First-principles data

AlGa₄P₂Sb₃ (space group P1, triclinic) | GGA-PBE | volume: 26 Å³ per atom
KBr (space group Pm-3m) | r2SCAN+D4 | volume: 31 Å³ per atom [observed: KBr (Fm-3m): volume 35.69 Å³/atom (diffraction)]
α-gallium sesquioxide | MACE-MPA-0 (machine-learned potential) | volume: 10 Å³ per atom [observed: Ga2O3 (C2/m): volume 10.44 Å³/atom (273 K, diffraction)]
Sn2ZnO3 (space group P21/m) | r2SCAN+D3(BJ) | volume: 17 Å³ per atom
Te₃Se (space group Im-3m, cubic) | PBE+D3 | volume: 30 Å³ per atom
GaAg₃ (space group R-3m, rhombohedral) | PET-MAD-S 1.6 (machine-learned potential) | volume: 17 Å³ per atom
SnSSe (space group P-6m2, hexagonal) | rVV10 | volume: 24 Å³ per atom
InNi₂La₂ (space group P4/mbm, tetragonal) | GGA-PBEsol | volume: 22 Å³ per atom
germanium (space group Cmcm, orthorhombic) | GGA-PBEsol | volume: 23 Å³ per atom [observed: Ge (Fd-3m): volume 22.64 Å³/atom (298 K, diffraction)]
Zr₂N (space group P4₂/mnm, tetragonal) | PET-OMat-S (machine-learned potential) | volume: 16 Å³ per atom
K2WBr6 (space group Fm-3m) | PET-OMat-S (machine-learned potential) | volume: 34 Å³ per atom
La₂BaCl₈ (space group C2/m, monoclinic) | AM05 | volume: 27 Å³ per atom
CsCl-type PdAl | MEAM (force field) | volume: 13 Å³ per atom
CdCaF₄ (space group Pmmn, orthorhombic) | GGA-PBE | volume: 14 Å³ per atom
ScInNP (space group R3m, rhombohedral) | GGA-PBEsol | volume: 19 Å³ per atom
Sn₂Sb₂Se₅ (space group Cm, monoclinic) | PET-MAD-S 1.6 (machine-learned potential) | volume: 29 Å³ per atom